First-principles data

compound & symmetry & case & theory & remark & result & experimental value \\
\hline
In₂AgCa & Cmcm, orthorhombic & - & DFT-r2SCAN & - & E_f -0.4 eV atom⁻¹ & - \\
TiZnSc₂O₆ & R3̄, rhombohedral & - & DFT (LDA) & - & average volume per atom 11 Å³ per atom & - \\
Ga₂In₂PAs₃ & P3m1, trigonal & - & DFT (LDA) & without LO-TO splitting & highest Γ-point phonon frequency 330 cm-1 & - \\
K3ClBr2 & P-3m1 & at 0.5 GPa & DFT (LDA) & - & average volume per atom 30 Å³ per atom & - \\
PtCu & Cmcm & - & PET-OMat-S (machine-learned potential) & - & average volume per atom 14 Å³ per atom & - \\
RuWV₄ & Cmmm, orthorhombic & -3% biaxial strain parallel to (001) & PET-MAD-S 1.6 (machine-learned potential) & without LO-TO splitting & highest Γ-point phonon frequency 345 cm-1 & - \\
SiAsS & P1̄, triclinic & -1.2% [100] uniaxial strain & PET-MAD-S 1.6+D3(BJ) (machine-learned potential) & - & softest optical mode frequency at q = 0 (negative if unstable) 104.3 cm-1 & - \\
PdMoV₂ & P4/mmm, tetragonal & - & DFT-r2SCAN & without LO-TO splitting & highest Γ-point phonon frequency 280 cm-1 & - \\
AgNaS & F4̄3m, cubic & - & DFT-HSE06 & - & calculated band gap 1.4 eV & - \\
CuPtMg₂ & Fm3̄m, cubic & - & DFT-PBEsol & - & near-Fermi-level density of states (DOS, window half-width ≈ 0.2 eV) 0.311 states/eV per atom; average electron speed at the Fermi level 10.19 10⁵ m/s; G_VRH 33.17 GPa; VRH Young's modulus 89.90 GPa; ħω_p (directional average) 7.617 eV; ⟨ρλ⟩ (orientational average) 8.862 10⁻¹⁶ Ω m² & - \\
PtGeS & Pca2₁, orthorhombic & - & DFT-r2SCAN & without LO-TO splitting & highest Γ-point phonon frequency 363 cm-1 & - \\
CsMg₄SbBi₂ & P4/mmm, tetragonal & - & DFT-PBEsol & - & θ_D from the mean sound velocity 179.8 K & - \\
MgTe & F-43m & +2% uniaxial strain along [110], other dimensions held & DFT-HSE06 & - & calculated minimum direct band gap 3.105 eV & unstrained MgTe (F-43m): band gap = 3.5 eV (quoted in the Experimental column of Table 1) \\
SnSi7 & I-42m & -3% biaxial strain in the (001) plane, other dimensions held & HSE03 & - & calculated minimum direct band gap 1.006 eV & - \\
TaNi6In & P-6m2 & - & HISS & - & near-Fermi-level density of states (DOS, window half-width ≈ 0.2 eV) 0.296 states/eV per atom & - \\
MoTaNb2W4 & C2/m & - & DFT-PBEsol & - & average volume per atom 16 Å³ per atom & - \\